Ru2LaCsO7 (space group P4/mmm, #123) by DFT (r2SCAN) -> average volume per atom 15 Å³/atom
V2O5 (space group I41) by r²SCAN+U -> ΔEf -2.2 eV per atom [lab value: V2O5 (Pmmn): formation enthalpy = -370.6 kcal/mol, or -2.296 eV/atom (298.15 K)]
K2Ni2F9 (space group P-3m1) by r²SCAN+U -> theoretical density 3.39 g/cm3, energy above the convex hull of competing phases 112 meV atom⁻¹
Al2MgGeO6 (space group P-1, #2) by DFT (r2SCAN) -> average volume per atom 9 Å³/atom
BiNa2KCl6 (space group R3, #146) by HSEsol -> average volume per atom 28 Å³/atom
LaKO2 (space group R-3m, #166) by r²SCAN+rVV10 -> average volume per atom 18 Å³/atom [lab value: volume = 18.49 Å³/atom (diffraction)]
monoclinic GeP (space group C2/m, #12) by DFT (r2SCAN) -> calculated Eg^dir 1.33 eV [lab value: band gap = 0.9 eV]
FeFr3Cl5 (space group Cmcm, #63) by r²SCAN+U+rVV10 -> average volume per atom 32 Å³/atom
MnCaNaO4 (space group Imma, #74) by r²SCAN+U -> net magnetic moment μ 0.0 μB per atom
Fe3Ca2O8 (space group C2, #5), temperature: 800 by PET-OMat -> mean linear thermal expansion coefficient from 300 to 800 K by molecular dynamics with a universal interatomic potential 13.9 ×10⁻⁶ K⁻¹
Li2CuGeO4 (space group P4/nmm) by DFT (r2SCAN) -> net magnetic moment μ 0.0 μB per atom
LaPmO3 (space group Cm) by hybrid DFT (HSE06) (remark: 4f levels left out) -> calculated band-gap energy 5.0 eV
Ge3B4O12 (space group R3, #146) by DFT (PBE) -> net magnetic moment μ 0.0 μB per atom
lithiated spinel MnLiO2 by DFT (r2SCAN) -> ΔEf -2.2 eV per atom [lab value: formation enthalpy = -836.3 kJ/mol]
NaK2P (space group P6_3/mmc, #194) by LAK -> ΔEf -0.4 eV per atom
Pt3Ru3U2 (space group Pmmm, #47) by DFT (r2SCAN) -> average volume per atom 16 Å³/atom